Simulation summary

Calculations on SrTeO4 in P2/c with BEEF-vdW yield a V/N of 15.3 Å³/atom. When SrTeO4 (Pbcn) is measured, the volume is 15.40 Å³/atom (295 K, diffraction). With GGA-PBEsol, we obtain for InGa3Al2As2Sb4 in P1 a V/N of 27.6 Å³/atom. With GGA-PBEsol, we obtain for ZrFe4SiGe in Cmmm a V/N of 12.6 Å³/atom. With MACE-MPA-0 (machine-learned potential), we obtain for NaCs2As in P63/mmc (remark: doubtful: it relaxed to a cell whose proportions differ from the given one's by over 8%) a V/N of 44.5 Å³/atom. With MACE-MPA-0 (machine-learned potential), we obtain for Ca3Ba3As4P2 in R32 a V/N of 30.6 Å³/atom. Calculations on As7P5Te12 in Cm with SevenNet-0+D3(BJ) (machine-learned potential) (remark: doubtful: it relaxed to a cell whose proportions differ from the given one's by over 8%) yield a V/N of 25.8 Å³/atom. Calculations on SrMg2Al2N4 in Cm with r²SCAN yield a V/N of 12.3 Å³/atom. With SevenNet-0 (machine-learned potential), we obtain for Nb4SrBaO12 in P2/m a V/N of 14.3 Å³/atom. Calculations on MoTa2 in I4/mmm with GGA-PBEsol yield a V/N of 16.7 Å³/atom. With PET-OMat-S (machine-learned potential), we obtain for Pt2LaSrAs2 in P-3m1 a V/N of 23.6 Å³/atom. Calculations on MnP-type VS with GGA-PBEsol yield a V/N of 13.0 Å³/atom. Measurements on it find a volume of 14.11 Å³/atom (diffraction). Calculations on GaInAl2N4 in Cm with r²SCAN yield a V/N of 11.9 Å³/atom. Calculations on Hg4CdS5 in I-4 with Stillinger-Weber (force field) yield a V/N of 25.1 Å³/atom. With WC, we obtain for Na2ScSbSe2S2 in P2/m a V/N of 22.6 Å³/atom. With GGA-PBEsol, we obtain for Sn2Al2Ba3 in Immm a V/N of 34.5 Å³/atom. When it is measured, the volume is 35.41 Å³/atom (diffraction). With HSE, we obtain for Na4Rb2Cs2Se3S in I4mm a V/N of 31.9 Å³/atom.